Simulation summary

Compound	Space group	System	Method	Remark	Mean atomic volume [Å3/atom]	experimental value
stannite-type Cu2MnS4Sn	-	+1% biaxial strain in the (110) plane	DFT-r2SCAN	-	20.6	-
FeCu2Ga4	I4/mmm	-	DFT-r2SCAN	doubtful: a missing or small moment may come from starting with too little spin, or none	13.9	-
AgAuHf8Ir2	#139	-	HSEsol	-	19.2	-
F6NNiO2	#65	at 1.5 GPa	HSE06+D3(BJ)	-	11.8	-
Ba2HfZrO6	Fm-3m	at 10 GPa	DFT-PBEsol	-	13.8	-
AsB4P2Sb	#160	at 12 GPa	GFN1-xTB (tight binding)	-	12.5	-
Mo5W3	#5	-	HSEsol	-	15.3	-
Al2Ga2In3Sb7	#119	-	DFT-PBEsol	-	31.2	-
At2KRbSe6	#146	-	DFT-r2SCAN	-	46.3	-
AgSc2Zn	#123	-	DFT-PBEsol	-	18.6	-
Ge3SiSn4	#8	-0.5% uniaxial strain along [001]	DFT-r2SCAN	-	28.3	-
Al2As2Ba	#166	-	DFT-r2SCAN	-	26.4	-
AsAu3Se4	#215	-	DFT-r2SCAN	-	22.4	-
AgLuO	#129	-	MACE-MPA-0 (machine-learned potential)	-	17.4	-
Sr2GeSe4	Ama2	-2.25% biaxial strain in the (001) plane	PET-OMAD-S (machine-learned potential)	-	27.3	unstrained Sr2GeSe4 (Ama2): volume 28.70 Å³/atom (diffraction)
CoFe2Ir6	#162	+3% biaxial strain in the (0001) plane	DFT-r2SCAN	-	14.1	-